Computed values

MgPtPd₂ (P4/mmm, #123), -1% biaxial strain in the (001) plane by PBEsol (remark: without LO-TO splitting) => top optical phonon 279 cm⁻¹
YScGe₂O₇ (C2, #5) by r2SCAN (remark: without LO-TO splitting) => top optical phonon 914 cm⁻¹
SbN9 (R-3), at 2 GPa by rVV10 (remark: without LO-TO splitting) => top optical phonon 2116 cm⁻¹
ordered Cs₀.₅Rb₀.₅HBr₂ (I422, #97) by r2SCAN (remark: without LO-TO splitting) => top optical phonon 869 cm⁻¹
Mg3BN3 (P4/mmm), -3% biaxial strain in the (001) plane by PBEsol (remark: without LO-TO splitting) => top optical phonon 1767 cm⁻¹
AlYSn2 (I4/mmm) by PET-OMat-S (machine-learned potential) (remark: without LO-TO splitting) => top optical phonon 212 cm⁻¹
FrLuTe2 (P63/mmc) by HSE06 (remark: without LO-TO splitting) => top optical phonon 155 cm⁻¹
ordered Ta₁.₅Nb₀.₅Mo (P4/mmm, #123) by PBEsol (remark: without LO-TO splitting) => top optical phonon 224 cm⁻¹
cubic BaSi₂, +1.2% biaxial strain in the (001) plane by PBEsol (remark: without LO-TO splitting) => top optical phonon 365 cm⁻¹ [measured: BaSi2 (orthorhombic, Pnma): highest zone-centre phonon = 486 cm⁻¹ (film, Raman microscopy)]
Sc₃AlO₆ (P3̄m1, #164) by PBEsol (remark: without LO-TO splitting) => top optical phonon 693 cm⁻¹
CdHg2SeTe2 (I-4m2) by PBEsol+SOC (remark: without LO-TO splitting) => top optical phonon 157 cm⁻¹
PtAu2Cu (Cmmm) by EAM (force field) (remark: without LO-TO splitting) => top optical phonon 184 cm⁻¹
Li₂ScBiTe₄ (P2/m, #10) by PBEsol (remark: without LO-TO splitting) => top optical phonon 237 cm⁻¹
VRu₂Si (Fm3̄m, #225), at 7.5 GPa by r2SCAN (remark: not the ground state; without LO-TO splitting) => top optical phonon 318 cm⁻¹
Mn3Ga2Al (Cmmm), +1.5% shear strain between [010] and [001] by PBEsol (remark: without LO-TO splitting) => top optical phonon 337 cm⁻¹
HfTi₂V₆Mn₃ (Immm, #71), -1.2% biaxial strain in the (001) plane by PET-OMat-S (machine-learned potential) (remark: without LO-TO splitting) => top optical phonon 307 cm⁻¹